compound, symmetry, experiment, functional, average volume per atom [Å^3/atom]
ZnMn2O4, I41/amd, volume 10.80 Å³/atom (diffraction), vdW-DF3-opt2, 10.8